Simulation summary

We ran AM05 on Co3PtCu3 (R3m) and found that its calculated band gap is 0.0 eV.
When the (110) surface of Ir2CoZn (P4mm) (5.7 Å film) is calculated with HSEsol, the calculated band gap is 0.0 eV.
When TiNi3Zn2 (P4/mmm) is calculated with GAM, the calculated band gap is 0.0 eV.
When the (10-10) ZrOsAs surface (P-62m) (film thickness 17.0 Å) is calculated with r2SCAN, the calculated band gap is 0.0 eV. As measured, bulk ZrOsAs (C22 (Fe2P type), P-62m) has a band gap of 0 eV (a metal, no gap).
We ran TPSS on the (010) CoSb2-type iridium dinitride surface (film thickness 7.3 Å) and found that its calculated band gap is 0.0 eV.
We ran HSE06 on the (101) TiAu2 surface (I4/mmm) (film thickness 15.8 Å) and found that its calculated band gap is 0.0 eV.
We ran LDA on WAl3 (Fmmm) and found that its calculated band gap is 0.0 eV.
We ran HSE06 on the (11-20) CsRbO surface (R3m) (film thickness 6.2 Å) and found that its calculated band gap is 1.5 eV.
We ran r2SCAN+rVV10 on the (010) surface of Pb2SnSe3 (Cmmm) (9.1 Å film) and found that its calculated band gap is 0.4 eV. Measurements on Pb2SnSe3 (alloy, Fm-3m) find a band gap of 0.1 eV (film, doped, 2 K, infrared Landau-level magneto-spectroscopy).
We ran HSEsol on HfIrCoIn (F-43m) and found that its calculated band gap is 0.0 eV.
We ran r2SCAN on the (111) VPd3 surface (Pm-3m) (film thickness 4.4 Å) and found that its calculated band gap is 0.0 eV.
We ran HISS on the (001) FeAlGe surface (P4/nmm) (film thickness 16.4 Å) and found that its calculated band gap is 0.0 eV.
We ran PBEsol+DMFT on the (010) surface of Co2P2O7 (P21/c) (4.8 Å film) (remark: not the ground state) and found that its calculated band gap is 5.5 eV.
We ran HSE12s on the (110) surface of Ca5Pd4Ag (P4/mmm) (5.0 Å film) and found that its calculated band gap is 0.0 eV.
When MgO (magnesium monoxide) (P6_3mc) is calculated with PBEsol, the calculated band gap is 3.5 eV. Measurements on MgO (NaCl type, Fm-3m) find a band gap of 8.0 eV.
When the (001) ZrVGe surface (I4/mmm) (film thickness 14.4 Å) is calculated with PBEsol+SOC, the calculated band gap is 0.0 eV.